Calculated properties

GGA-PBE gives the (1 1 0) face of chalcopyrite MgP$_2$Si (16.2 Å film) a calculated minimum direct energy gap of 1.172 eV. When bulk MgP2Si (chalcopyrite, I-42d) is measured, the band gap is 2.34 eV (UV-vis-NIR transmittance). r²SCAN predicts that a 2D form of Janus SSeSn (2 layers) has a calculated minimum direct energy gap of 1.498 eV.